{"formula": "Zn2SSe", "sg": "P3m1", "case": "+2.25% biaxial strain in the (0001) plane", "xc": "DFT-PBEsol", "calculated smallest direct gap [eV]": 1.441}
{"formula": "Li2NaF3", "sg": "I4/mmm", "case": "-1% uniaxial strain along [001]", "xc": "DFT-PBE", "calculated smallest direct gap [eV]": 7.358}
{"formula": "SnSiO4", "sg": "Cmmm", "case": "+1.5% shear strain between [010] and [100]", "xc": "PBE0@PBE", "calculated smallest direct gap [eV]": 4.754}
{"formula": "GaAlN2", "sg": "R3m", "case": "+4.5% shear strain between [11-20] and [1-100]", "xc": "PBE0@PBE", "calculated smallest direct gap [eV]": 4.491}
{"formula": "cubic LaAlO3", "sg": "Pm-3m", "case": "+1.6% uniaxial strain along [111], other dimensions held", "xc": "GW (G₀W₀@PBE)", "calculated smallest direct gap [eV]": 4.886, "expt.": "unstrained LaAlO3 (R-3c): band gap = 5.6 eV (single crystal, optical measurement)"}
{"formula": "Ge3Si7", "sg": "Imm2", "xc": "GFN1-xTB (tight binding)", "calculated smallest direct gap [eV]": 0.612}
{"formula": "BiSBr", "case": "sheet", "xc": "DFT-PBE", "calculated smallest direct gap [eV]": 1.913}
{"formula": "InGaN2", "sg": "P3m1", "case": "+2.4% biaxial strain in the (0001) plane, other dimensions held", "xc": "HSE06@PBE", "calculated smallest direct gap [eV]": 1.121, "expt.": "In0.5Ga0.5N (alloy, wurtzite, P63mc): band gap = 1.75 eV (film, 295 K, optical absorption)"}
{"formula": "CaLiN", "sg": "Pnma", "xc": "GW (G₀W₀@PBE)", "calculated smallest direct gap [eV]": 2.095}
{"formula": "alpha-cristobalite SiO2", "case": "at 2.5 GPa", "xc": "DFT (LDA)", "calculated smallest direct gap [eV]": 5.478, "expt.": "SiO2 (P42/mnm) at ambient pressure: optical gap = 8.75 eV (single crystal, 290 K, optical absorption threshold)"}
{"formula": "Al2YInN4", "sg": "P-42m", "case": "+1% biaxial strain in the (110) plane", "xc": "HSE06@PBE", "calculated smallest direct gap [eV]": 2.837}
{"formula": "Zn2SeTe", "sg": "R3m", "case": "+3% uniaxial strain along [0001], other dimensions held", "xc": "HSE06@PBE", "calculated smallest direct gap [eV]": 1.194, "expt.": "unstrained ZnSe0.5Te0.5 (alloy, F-43m): band gap = 2.3 eV"}
{"formula": "NbTaMgO6", "sg": "P-42_1m", "case": "+3% biaxial strain in the (100) plane", "xc": "DFT-r2SCAN", "calculated smallest direct gap [eV]": 2.809}
{"formula": "wurtzite AlAs", "sg": "P6_3mc", "xc": "GW (G₀W₀@PBEsol)", "calculated smallest direct gap [eV]": 2.601, "expt.": "AlAs (F-43m): smallest direct gap = 2.9 eV (300 K)"}
{"formula": "β-H2CdO2", "case": "-1% biaxial strain in the (0001) plane", "xc": "GW (G₀W₀@PBE)", "calculated smallest direct gap [eV]": 4.029}
{"formula": "Sn2Si3C5", "sg": "R3m", "xc": "DFT-PBEsol", "calculated smallest direct gap [eV]": 2.010}
{"formula": "GeBi3SbSe7", "sg": "P3m1", "xc": "DFT-r2SCAN", "calculated smallest direct gap [eV]": 0.531}
{"formula": "GeSi2", "sg": "Cm", "case": "+1.6% uniaxial strain along [010], other dimensions held", "xc": "GFN1-xTB (tight binding)", "calculated smallest direct gap [eV]": 0.408}
{"formula": "Mg2SSe", "sg": "P-4m2", "xc": "HSE03", "calculated smallest direct gap [eV]": 3.633}
{"formula": "CsPbSnCl5", "sg": "Fmmm", "xc": "PBE0", "calculated smallest direct gap [eV]": 4.801}
{"formula": "C40 CrSi2", "case": "-2.25% biaxial strain in the (0001) plane, other dimensions held", "xc": "DFT-HSE06", "calculated smallest direct gap [eV]": 1.692, "expt.": "unstrained CrSi2 (P6222): smallest direct gap = 0.67 eV (optical absorption)"}
{"formula": "SnPbO3", "sg": "P4mm", "case": "on the lattice of PbTiO3", "xc": "DFT-HSE06", "calculated smallest direct gap [eV]": 3.931, "expt.": "unstrained SnPbO3 (Fd-3m): band gap = 2.8 eV (powder, UV-vis diffuse reflectance)"}
{"formula": "r-BN", "sg": "R3m", "xc": "HSE06@PBE", "calculated smallest direct gap [eV]": 6.119, "expt.": "BN (hexagonal layered, P63/mmc): smallest direct gap = 6.36 eV (film, 300 K, photocurrent excitation spectroscopy)"}
{"formula": "delafossite TaAgN2", "sg": "R-3m", "case": "+1% biaxial strain in the (0001) plane", "xc": "DFT-r2SCAN", "calculated smallest direct gap [eV]": 1.521}